Simulation summary

## Cd4SeTe3 in Amm2
Stillinger-Weber (force field) results
atomic volume: 32.3 Å³/atom

## NaRb2AsF6 in Fm-3m
DD-r2SCANH results
calculated Eg (direct): 8.580 eV

## In7As2Bi5 in R3m
DFT (PBEsol) results
electronic density of states near the Fermi level (within about 0.4 eV): 0.140 states/eV per atom

## Ni3FeB2 in Fmm2
DFT (PBEsol) results
remark: not the ground state
atomic volume: 8.5 Å³/atom

## Ti4CN2O in P2/m
MACE-MPA-0 (machine-learned potential) results
Hill-averaged shear modulus GH: 150.0 GPa
VRH Young's modulus: 372.7 GPa
Poisson's ratio (Voigt–Reuss–Hill average): 0.242
isotropic aggregate VP: 9.146 km s⁻¹
polycrystalline shear wave velocity: 5.335 km s⁻¹
Debye temperature ΘD from the average sound velocity: 824.8 K

## GeSi5 in Imm2, at a pressure of 2 GPa
r2SCAN meta-GGA results
lowest optical-branch frequency at the BZ center (negative for an imaginary mode): 122.7 cm-1
Tr(κL)/3 at 300 K: 67.40 W m⁻¹ K⁻¹
orientation-averaged phonon thermal conductivity at 300 K for isotopically pure material: 74.55 W m⁻¹ K⁻¹

## GaIn5AsPSb4 in Cm, +0.5% uniaxial strain parallel to [100]
r2SCAN meta-GGA results
strain energy: 0.126 meV per atom
uniaxial tensile stress (negative in compression): 0.258 GPa

## PdKRb2Cl5F in Cm
r2SCAN meta-GGA results
atomic volume: 27.4 Å³/atom

## Al3NPAs in P3m1
MACE-MPA-0 (machine-learned potential) results
bulk modulus K: 96 GPa

## Al4CuIr2 in R-3m, sheared by +2.25% between the [1-100] and [11-20] axes
HISS results
calculated band gap: 0.00 eV

## Cd2RbCsP2 in P4mm, -0.8% equibiaxial strain in (001)
HSE06 hybrid DFT results
remark: without LO-TO splitting
maximum zone-center phonon frequency (no LO-TO splitting): 251 cm-1

## rhombohedral antimony telluride in R-3m, -1.6% uniaxial strain parallel to [1-100]
optB88-vdW results
remark: doubtful: the gap is so narrow that the bands may be crossed or inverted
calculated band gap: 0.03 eV
expt.: unstrained Sb2Te3 (layered quintuple-layer structure, R-3m): band gap = 0.2 eV (scanning tunneling spectroscopy)

## SrSe4 in Cmmm
DFT (PBEsol) results
remark: without LO-TO splitting
maximum zone-center phonon frequency (no LO-TO splitting): 267 cm-1

## IrNbSi in F-43m
HSE06 hybrid DFT results
D_calc: 10.15 g/cm^3
average nearest-neighbor distance: 2.553 Å
unit-cell parameter a: 5.895 Å
⟨dNN⟩ (Si site, 4-fold coordination): 2.553 Å

## Na3Cs3P2 in R-3m
PBEsol+D3 results
calculated Eg (direct): 0.643 eV

## Bi3Cd2Ca2K4Sb in Fmm2
DFT-LDA results
formation energy: -0.65 eV per atom

## ZnHg2BeTe4 in R3m, -1.2% equibiaxial strain in (10-10)
r2SCAN meta-GGA results
strain perpendicular to the (10-10) plane: 1.163 %

## Si2Cl in R-3m
HSE06 hybrid DFT results
calculated band gap: 1.80 eV

## AgCuCa10 in I4/mmm, under biaxial strain of +2.4% in the (110) plane, other dimensions fixed
r2SCAN meta-GGA results
remark: without LO-TO splitting
maximum zone-center phonon frequency (no LO-TO splitting): 174 cm-1

## InCuSTe in I2_12_12_1
r2SCAN+SOC results
atomic volume: 25.5 Å³/atom

## cadmium cyanamide in R-3m
DD-RSH-CAM results
calculated Eg (direct): 4.439 eV

## bismuth indate in Pna2_1, +2.4% equibiaxial strain in (001)
r2SCAN meta-GGA results
atomic volume: 14.4 Å³/atom
expt.: unstrained BiInO3 (Pna21): volume = 13.99 Å³/atom (diffraction)

## KHI2 in R-3m
WC results
remark: without LO-TO splitting
maximum zone-center phonon frequency (no LO-TO splitting): 888 cm-1

## InZnAsS in R3m
HSE06 hybrid DFT results
D_calc: 4.868 g/cm^3
average nearest-neighbor distance: 2.478 Å
unit-cell parameter a: 4.125 Å
c-axis length: 19.95 Å
⟨dNN⟩ (S site, 4-fold coordination): 2.503 Å

## GaBAsSb in Pmm2
SCAN results
electronic density of states near the Fermi level (within about 0.2 eV): 0.032 states/eV per atom

## Hf3NbCN3 in P3m1
TPSS results
remark: doubtful: it includes the strain energy of another functional's geometry
formation energy: -1.41 eV per atom

## Zn2Ru4HfGe in P4/mmm
DFT (PBEsol) results
resistivity ρ at 300 K: 21.2 micro-ohm cm

## A15 SnV3
HSE12 results
calculated band gap: 0.00 eV
expt.: band gap = 0 eV (A15, a metal, no gap)

## Hg5ZnSe2Te4 in P3m1
r2SCAN meta-GGA results
remark: doubtful: two programs disagree under PBEsol
c-axis length: 22.09 Å

## alpha-Ga2O3 in R-3c, -2.4% biaxial strain in the (10-10) plane
GFN1-xTB (tight binding) results
atomic volume: 10.2 Å³/atom
expt.: unstrained Ga2O3 (C2/m): volume = 10.44 Å³/atom (273 K, diffraction)

## In2NbTi in P4/mmm
HSE06 hybrid DFT results
remark: doubtful: it includes the strain energy of another functional's geometry
formation energy: -0.16 eV per atom

## CoSrS2O8 in C2/m
r2SCAN+rVV10 results
magnetization M: 0.25 μB per atom